When BaZn3In (space group I4mm) is calculated with DFT (PBEsol), the lattice constant a is 4.632 Å, the lattice parameter c is 10.72 Å, the density is 6.471 g/cm3 and the avg. NN distance rNN is 2.794 Å.
When Pt2AuZn3 (space group P4/mmm, no. 123) is calculated with OFR2, the electronic density of states near the Fermi level (within about 0.2 eV) is 0.260 states/eV per atom.
We ran DFT (PBEsol) on La2PTe (space group R-3m, no. 166) and found that its orientation-averaged ρλ product is 22.55 10⁻¹⁶ Ω m², its basal-plane resistivity scaling figure of merit (ρ0λ) is 19.05 10⁻¹⁶ Ω m², its c-axis resistivity scaling figure of merit (ρ0λ) is 35.65 10⁻¹⁶ Ω m², its Hill-averaged Poisson ratio is 0.270, its longitudinal wave speed cL in a polycrystal is 4.413 km s⁻¹ and its transverse wave speed cT in a polycrystalline solid is 2.477 km s⁻¹.
When 3R-tungsten(IV) sulfide (space group R3m, no. 160) ((0001) biaxial strain, ε = +1.5%) is calculated with PET-OMat-S+D3(BJ) (machine-learned potential), the cell volume per atom is 18 Å³ per atom. When unstrained WS2 (R3m) is measured, the volume is 17.74 Å³/atom (diffraction).
We ran DFT (r2SCAN) on IrSbP (space group P21/c) (-3% biaxial strain in the (001) plane) (remark: doubtful) and found that its orientationally averaged electronic relative permittivity εr,∞ is 16.81 and its directionally averaged long-wavelength refractive index is 4.101.
When Pd2CuSn4 (space group R-3m) (-1.6% biaxial strain in the (10-10) plane) is calculated with HSE12, the cell volume per atom is 20 Å³ per atom.
We ran PET-MAD-S 1.6+D3(BJ) (machine-learned potential) on Cd4SSe2Te (space group I-42m, no. 121) and found that its formation enthalpy is -0.7 eV per atom.
We ran DFT (LDA) on KLi2AsBr6 (space group R-3, no. 148) and found that its directional harmonic mean hole mass ⟨1/mh*⟩⁻¹ is 2.511 m0.
When Li2TaNbSe6 (space group R3, no. 146) is calculated with hybrid DFT (HSE06), the cell volume per atom is 22 Å³ per atom.
When CaNbO3 (space group R-3c) is calculated with TPSS, the optical reflectance for 589 nm light is 3.316 %, the RI at 589 nm is 0.876, the k at 589 nm is 0.324, the RI at 193 nm is 1.646 and the k at 193 nm is 1.113.
We ran EAM (force field) on Ta2CuPdAl2 (space group C2/m) (remark: doubtful: it relaxed to a cell whose proportions differ from the given one's by over 8%) and found that its compression modulus is 135 GPa.
When BaCaMg6La4 (space group I4/mmm) is calculated with hybrid DFT (HSE06), the electronic density of states near the Fermi level (within about 0.4 eV) is 0.791 states/eV per atom, the Voigt–Reuss–Hill shear modulus is 18.22 GPa, the VRH Young's modulus is 45.05 GPa, the highest zone-center phonon frequency of the computed cell is 199.8 cm^-1, the mixing enthalpy with respect to P4/mmm BaMg3La2 and P4/mmm CaMg3La2 is 2.757 meV per atom and the Hill-averaged Poisson ratio is 0.236.